Computed values

- Ti6Zn4AlCd [C2/m]: HSE (remark: doubtful) average volume per atom 16.2 Å^3/atom
- Pb2Ga2O5 [Ima2]: GGA-PBEsol average volume per atom 13.6 Å^3/atom
- Y3Zr2TiN6 [C2/m]: vdW-DF3-opt1 formation energy per atom -2.00 eV/atom
- Ga2Al3Sb5 [Imm2]: GGA-PBEsol calculated direct gap E_g,dir 0.782 eV
- InBN2 [P-4m2, No. 115], +3% uniaxial strain along [001]: mBEEF E(ε) − E(0) 9.167 meV/atom, stress along the uniaxial loading direction (positive for tension) 10.32 GPa
- Cu4TiTe4 [I-42m, No. 121]: BLYP (remark: doubtful: it includes the strain energy of another functional's geometry) formation energy per atom -0.32 eV/atom
- MgMoN2 [P63/mmc, No. 194]: WC (remark: doubtful: it includes the strain energy of another functional's geometry) formation energy per atom -1.03 eV/atom
- Ge3C [P63mc, No. 186]: HISS average DOS within approximately ±0.2 eV of the Fermi level 0.048 states/eV per atom
- W3NbC2N2 [Pmm2, No. 25]: GGA-PBEsol formation energy per atom -0.46 eV/atom
- Au5Sn [R32], at 5 GPa: PET-OMAD-S (machine-learned potential) lowest optical phonon frequency at Γ (imaginary shown as negative) 46.14 cm⁻¹
- Na2YBiO4 [P2/m, No. 10], at 5 GPa: HSE calculated band gap E_g 3.21 eV
- high-temperature hexagonal barium monoaluminate, +3% uniaxial strain along [0001]: GGA-PBEsol average volume per atom 15.0 Å^3/atom [measured: unstrained BaAl2O4 (P6322): volume = 14.88 Å³/atom (diffraction)]